Calculated properties

[GGA-PBEsol] tetragonal Co1 Ti2 in I4/mcm: volume per atom = 14.3 Å³ per atom [measured: Co1 Ti2 (Fd-3m): volume 12.70 Å³/atom (diffraction)]
[AM05] cubic Cr3 Ni1 in Pm-3n (remark: doubtful: it includes the strain energy of another functional's geometry): ΔEf = 0.05 eV atom⁻¹
[GFN1-xTB (tight binding)] tetragonal Ag1 Nb8 in I4/mmm: volume per atom = 18.1 Å³ per atom
[GGA-PBEsol] AmBi in R-3m: a = 4.490 Å, length of lattice vector c = 11.12 Å, D_calc = 11.60 g cm⁻³, average nearest-neighbour interatomic distance = 3.187 Å